Computed values

When orthorhombic RbIO3 in Pmn2_1 is calculated with SOGGA11, the calculated largest Eg near the Fermi energy is 3.105 eV and the calculated HOMO-LUMO gap is 3.105 eV. Measurements on RbIO3 (R3m) find a band gap of 4.0 eV (powder).

When Rh substituting for Si (4-fold site) in BaSi4O9 in P-6c2 (1 in 8) is calculated with DFT-HSE06, the calculated largest Eg near the Fermi energy is 2.459 eV, the calculated HOMO-LUMO gap is 2.459 eV, the total magnetic moment per cell is 1 Bohr magnetons and the highest spin magnetic moment among all atomic sites is 0.497 Bohr magnetons.

We ran DFT-HSE06 on trigonal Mg2CdHgTe4 in P3m1 and found that its calculated largest Eg near the Fermi energy is 1.335 eV and its calculated HOMO-LUMO gap is 1.335 eV.

When GeSi5 in Cc is calculated with DFT-HSE06, the calculated largest Eg near the Fermi energy is 1.145 eV and the calculated HOMO-LUMO gap is 1.145 eV.

When trigonal Zn3In2Se6 in P3m1 is calculated with HSE06+D3(BJ), the calculated largest Eg near the Fermi energy is 0.372 eV and the calculated HOMO-LUMO gap is 0.372 eV.

When 1T-SnS2 is calculated with DFT (LDA), the calculated largest Eg near the Fermi energy is 0.724 eV and the calculated HOMO-LUMO gap is 0.724 eV. When it is measured, the band gap is 2.21 eV (single crystal, grown by chemical vapor transport).

We ran DD-PBE0 on cubic Na2LiRhH6 in Fm-3m and found that its calculated largest Eg near the Fermi energy is 4.801 eV and its calculated HOMO-LUMO gap is 4.801 eV.

When a Cd-on-Tl substitution (6-fold site) in rhombohedral NaAgTl2F6 in R3 (1 of 6 replaced) is calculated with r2SCAN50, the calculated largest Eg near the Fermi energy is 5.696 eV, the calculated HOMO-LUMO gap is 5.696 eV, the total magnetic moment per cell is 1 Bohr magnetons and the highest spin magnetic moment among all atomic sites is 0.738 Bohr magnetons.

When a Sn-on-Mn substitution in rhombohedral Ca3MnNiO6 in R-3c (1 of 4 replaced) is calculated with DFT-HSE06 (remark: not the ground state), the calculated largest Eg near the Fermi energy is 4.243 eV, the calculated HOMO-LUMO gap is 4.243 eV, the total magnetic moment per cell is 17 Bohr magnetons and the highest spin magnetic moment among all atomic sites is 2.711 Bohr magnetons.

When an O-on-N substitution in antiferroelectric KCN (1 of 8 replaced) is calculated with DFT (LDA), the calculated largest Eg near the Fermi energy is 4.063 eV and the calculated HOMO-LUMO gap is 0.104 eV.

When a W-on-vanadium substitution in orthorhombic Mg3V2O8 in Cmce (1 of 4 replaced) is calculated with HISS (remark: doubtful), the calculated largest Eg near the Fermi energy is 3.489 eV. Measurements on undoped Mg3V2O8 (Cmce) find an optical gap of 3.85 eV (fundamental absorption boundary, optical absorption).

When a neutral interstitial C atom in tetragonal Sr8AuAs5 in I-4 (28-atom host supercell) is calculated with rev-vdW-DF2, the calculated largest Eg near the Fermi energy is 0.399 eV and the calculated HOMO-LUMO gap is 0.399 eV.

When a neutral S-site vacancy in tetragonal Pb2CdSSe2 in I4mm (30-atom host supercell) is calculated with DFT-r2SCAN, the calculated largest Eg near the Fermi energy is 0.705 eV and the calculated HOMO-LUMO gap is 0.705 eV.

When a vanadium-on-Si substitution in orthorhombic SiS2 (1 of 12 replaced) is calculated with B3LYP, the calculated largest Eg near the Fermi energy is 2.754 eV, the calculated HOMO-LUMO gap is 2.754 eV, the total magnetic moment per cell is 1 Bohr magnetons and the highest spin magnetic moment among all atomic sites is 0.978 Bohr magnetons.

When MgTiNb2O8 in C2 is calculated with DFT-HSE06, the calculated largest Eg near the Fermi energy is 4.126 eV and the calculated HOMO-LUMO gap is 4.126 eV.

When monoclinic MgCu2SiS2Se2 in C2 is calculated with HISS, the calculated largest Eg near the Fermi energy is 3.046 eV and the calculated HOMO-LUMO gap is 3.046 eV.

We ran DFT-HSE06 on a F-on-O substitution (site 2 of 2) in orthorhombic NaHgPO4 in Cmcm (1 of 16 replaced) (remark: doubtful) and found that its calculated largest Eg near the Fermi energy is 2.511 eV.

When CaIrO3-type MgGeO3 is calculated with LAK, the calculated largest Eg near the Fermi energy is 3.936 eV and the calculated HOMO-LUMO gap is 3.936 eV. In experiments on MgGeO3 (Pbca), the optical gap is 5.68 eV (polycrystal, 295 K, diffuse reflectance).

When CaSnN2 in I-42d is calculated with MS0, the calculated largest Eg near the Fermi energy is 1.564 eV and the calculated HOMO-LUMO gap is 1.564 eV. When CaSnN2 (R-3m) is measured, the band gap is 2.3 eV (UV-vis diffuse reflectance).

We ran DFT-PBEsol on P substituting for Sb in Al4As3Sb in Amm2 (1 in 4) and found that its calculated largest Eg near the Fermi energy is 0.895 eV and its calculated HOMO-LUMO gap is 0.895 eV.

When a Re-on-Cu substitution in tetragonal BaCu2O2 in I4_1/amd (x_Re = 25%) is calculated with DD-RSH-CAM, the calculated largest Eg near the Fermi energy is 2.547 eV and the calculated HOMO-LUMO gap is 2.547 eV.

When orthorhombic BaSe3 in Cmcm is calculated with DD-RSH-CAM, the calculated largest Eg near the Fermi energy is 1.478 eV and the calculated HOMO-LUMO gap is 1.478 eV. In experiments on BaSe3 (P-421m), the band gap is 1.6 eV (powder, optical absorption edge).

We ran DD-r2SCANH on orthorhombic CsMg2Cd2As3 in Pmmm and found that its calculated largest Eg near the Fermi energy is 1.603 eV and its calculated HOMO-LUMO gap is 1.603 eV.

We ran HLE17 on a Be-on-Ga substitution in chalcopyrite AgGaTe2 (1 of 8 replaced) and found that its calculated largest Eg near the Fermi energy is 0.947 eV and its calculated HOMO-LUMO gap is 0.000 eV. In the lab, undoped AgGaTe2 (I-42d) shows a band gap of 1.32 eV.

When Ba2Ag2S2Se in P-1 is calculated with DFT-r2SCAN, the calculated largest Eg near the Fermi energy is 1.413 eV and the calculated HOMO-LUMO gap is 1.413 eV.

We ran DFT-PBEsol on a neutral native O interstitial in orthorhombic Ba2ScTaO6 in Amm2 (30-atom host supercell) (remark: doubtful: the cells may differ in a second way, such as a distortion that only some of them made, so their differences needn't come from the stated change) and found that its calculated largest Eg near the Fermi energy is 1.272 eV and its calculated HOMO-LUMO gap is 1.272 eV. Experimentally, undoped Ba2ScTaO6 (Fm-3m) has a band gap of 4.66 eV (powder, diffuse reflectance).

When rhombohedral Ce2SeF4 in R-3m is calculated with DFT-HSE06, the calculated largest Eg near the Fermi energy is 1.859 eV, the calculated HOMO-LUMO gap is 0.000 eV and the highest spin magnetic moment among all atomic sites is 0.927 Bohr magnetons.

When a Te-on-Se substitution in hexagonal YSeF in P6_3/mmc (1 of 18 replaced) is calculated with DFT-HSE06, the calculated largest Eg near the Fermi energy is 2.649 eV and the calculated HOMO-LUMO gap is 2.649 eV.

When a Ge-on-P substitution in tetragonal Li5PS in P4/mmm (1 of 8 replaced) is calculated with DD-r2SCANH (remark: doubtful), the calculated largest Eg near the Fermi energy is 1.514 eV, the total magnetic moment per cell is 1 Bohr magnetons and the highest spin magnetic moment among all atomic sites is 0.264 Bohr magnetons.

We ran DD-RSH-CAM on Fr2GeAs2 in C2/c and found that its calculated largest Eg near the Fermi energy is 1.676 eV and its calculated HOMO-LUMO gap is 1.676 eV.

When a Sb-on-Bi substitution in orthorhombic Bi2Al4O9 in Pbam (1 of 4 replaced) is calculated with DD-PBE0, the calculated largest Eg near the Fermi energy is 4.781 eV and the calculated HOMO-LUMO gap is 4.781 eV.

We ran AK13 on a Sr-on-Na substitution in rhombohedral KNa2Cu3P2 in R-3m (1 of 8 replaced) and found that its calculated largest Eg near the Fermi energy is 1.065 eV and its calculated HOMO-LUMO gap is 0.000 eV.